First-principles data

Tl2CdSe2O6 (R-3m) / MACE-MPA-0 (machine-learned potential) (remark: without LO-TO splitting) / highest Γ-point phonon frequency: 713 cm-1
WGeSi2O8 (Pm) / DFT-PBE / cell volume per atom: 9.3 A^3/atom
Mn6ZnSnC2 (P4/mmm), +3.6% uniaxial strain along [100], other dimensions held / DFT-PBEsol (remark: doubtful) / strain energy: 17.50 meV per atom
InAl<sub>2</sub>NP<sub>2</sub> (I-4m2) / DFT (LDA) (remark: doubtful: the gap is so narrow that the bands may be inverted) / effective mass of electrons: 0.08 m0
CuCd<sub>2</sub>GaS<sub>4</sub> (I-42m), -1.2% (100) biaxial strain / PET-MAD-S 1.6 (machine-learned potential) / strain energy: 1.346 meV per atom / mean in-plane stress σ<sub>∥</sub> (positive = tensile): -0.815 GPa
NbOS, sheet, +2.4% biaxial strain in its plane / DFT-PBEsol / mean nearest-neighbor separation: 2.227 Å / vertical distance between the top and bottom atoms: 2.660 Å / shortest bond length from Nb to its first coordination sphere: 2.104 Å / first-shell Nb bond distance (max.): 2.104 Å
Fe<sub>3</sub>Co<sub>2</sub>Pd (P-3m1) / EAM (force field) / shear modulus (VRH average): 62.42 GPa / Young's modulus E in the Hill approximation: 168.3 GPa / elastic modulus C<sub>11</sub>: 305.0 GPa / elastic modulus C<sub>12</sub>: 137.4 GPa / elastic modulus C<sub>13</sub>: 110.0 GPa / elastic modulus C<sub>33</sub>: 336.9 GPa
anatase TiO2 (I41/amd), started as C2/c / GW (G0W0@PBE) / theoretical E<sub>g</sub>^dir: 3.954 eV [expt.: smallest direct gap = 3.5 eV (anatase)]
SiO2 (P6422), -0.8% biaxial strain in the (0001) plane / non-SCC DFTB (tight binding) / lowest ω<sub>opt</sub>(Γ) (< 0 if imaginary): -60.67 cm-1
InN (P6<sub>3</sub>/mmc) / MACE-MPA-0 (machine-learned potential) / cell volume per atom: 13.2 A^3/atom [expt.: InN (P63mc): volume = 15.39 Å³/atom (diffraction)]
BaCuGaP2 (I-4m2), +3.38% shear strain between [100] and [001] / PET-OMat-S (machine-learned potential) / strain energy: 1.534 meV per atom / shear stress τ: 0.674 GPa
rock salt SnSe (Fm-3m) / DFT (LDA) / cell volume per atom: 26.3 A^3/atom [expt.: volume = 27.27 Å³/atom (diffraction)]
LaMnFeGe<sub>2</sub> (I-4m2), [110] axis strained uniaxially by +4.5% / DFT-PBE (remark: doubtful) / cell parameter a: 4.234 Å / lattice constant c: 10.38 Å / density ρ: 7.052 g cm⁻³ / mean nearest-neighbor separation: 2.609 Å / shortest bond length from Ge to its first coordination sphere: 2.451 Å / first-shell Ge bond distance (max.): 2.451 Å
MnNiF4 (Cmmm) / DFT (r2SCAN) / largest local magnetic moment (spin contribution): 4.149 μB
AgCu<sub>2</sub>Au (P3m1) / MACE-MPA-0 (machine-learned potential) / elastic modulus C<sub>44</sub>: 26.88 GPa / Voigt-Reuss-Hill Poisson ratio ν<sub>VRH</sub>: 0.371 / polycrystalline longitudinal sound velocity: 3.658 km/s / transverse elastic wave velocity in the polycrystal: 1.657 km/s / Debye temperature derived from elastic moduli: 223.9 K
SiGe3 (P3m1), +1.5% biaxial strain in the (0001) plane / GW (G0W0@PBE) / theoretical E<sub>g</sub>: 0.51 eV
C (Ia-3) / WC / theoretical E<sub>g</sub>: 2.37 eV [expt.: C (diamond, Fd-3m): band gap = 5.5 eV]
Fe<sub>5</sub>Ni<sub>3</sub> (Cmmm) / DFT (LDA) (remark: doubtful) / net spin moment: 1.04 Bohr magnetons per atom [expt.: Fe0.625Ni0.375 (alloy): saturation moment per atom = 1.914 μB (2 K, mean moment, mainly fcc)]
EuGd<sub>2</sub>S<sub>4</sub> (I-42d) / PBE+U / net spin moment: 3.00 Bohr magnetons per atom
TaSi2 (I4/mmm) / DFT-PBE / cell volume per atom: 14.8 A^3/atom [expt.: TaSi2 (P6422): volume = 14.47 Å³/atom (diffraction)]
ordered Si<sub>0.5</sub>Sn<sub>0.5</sub> (Cm) / PET-MAD-S 1.6 (machine-learned potential) / cell volume per atom: 26.9 A^3/atom
Cs4PCl (P-6m2) / GW (G0W0@PBE) / theoretical E<sub>g</sub>: 1.10 eV
Pd3Pt2NiSi3 (Pm) / DFT (r2SCAN) / theoretical E<sub>g</sub>: 0.00 eV
Pt<sub>3</sub>Cd<sub>3</sub>AlAs (Pmm2) / DFT (LDA) (remark: doubtful: it includes the strain energy of another functional's geometry) / formation energy per atom: -0.32 eV per atom
ReSTe (R3m), +2% (0001) biaxial strain, out-of-plane dimension fixed / r²SCAN+D3(BJ) / electronic density of states near the Fermi level (within about 0.2 eV): 0.886 states/eV per atom / mean magnitude of the group velocity on the Fermi surface: 2.543 10⁵ m/s / strain energy: 6.837 meV per atom / mean in-plane stress σ<sub>∥</sub> (positive = tensile): 2.267 GPa
CoVS<sub>2</sub>Se<sub>2</sub> (P-6m2) / PBE+D3(BJ) / cell volume per atom: 17.3 A^3/atom
Sc<sub>2</sub>AlN<sub>3</sub> (Immm) / DFT-PBE / formation energy per atom: -1.58 eV per atom
WN (I4/mmm) / PBE+D3(BJ) / electronic density of states near the Fermi level (within about 0.2 eV): 0.404 states/eV per atom / mean magnitude of the group velocity on the Fermi surface: 3.734 10⁵ m/s
CdCl<sub>2</sub>, 2D form, +2% in-plane uniaxial strain perpendicular to the shortest lattice vector / DFT-PBEsol (remark: without LO-TO splitting) / highest Γ-point phonon frequency: 231 cm-1
body-centered cubic Nb / GFN1-xTB (tight binding) / incompressibility: 99 GPa [expt.: bulk modulus = 170 GPa]
MgCd<sub>2</sub>ZnO<sub>4</sub> (P3m1) / r²SCAN+D4 / effective mass of electrons: 0.17 m0
SrPbO<sub>3</sub> (Pm-3m) / DFT (r2SCAN) / formation energy per atom: -1.84 eV per atom [expt.: SrPbO3 (Pnma): formation enthalpy = -949.4 kJ/mol (powder, 298.15 K, isoperibol solution calorimetry in 6M HCl)]